Calculated properties

hybrid DFT (HSE06) gives InGaAl2O6 (Cm, #8) (-2% (010) biaxial strain) a calculated E_g^dir of 5.009 eV.

HSE06@PBE gives CdCl2 (R-3m) (+1% biaxial strain in the (0001) plane) a calculated E_g^dir of 4.801 eV. In experiments on unstrained CdCl2 (R-3m), the band gap is 6.4 eV (single crystal, near-normal-incidence reflectance).

PBEsol0 predicts that Ga2AlBAs4 (Pm, #6) (uniaxial strain ε = -0.75% along [100]) has a calculated E_g^dir of 2.006 eV.

DFT (PBE) predicts that AgCuHgI4 (P222, #16) (+1.6% (100) biaxial strain) has a calculated E_g^dir of 0.562 eV.